Compound	Theory	Volume [Å^3/atom]	observed
thortveitite-type indium disilicate	PBEsol	12	volume = 11.89 Å³/atom (300 K, diffraction)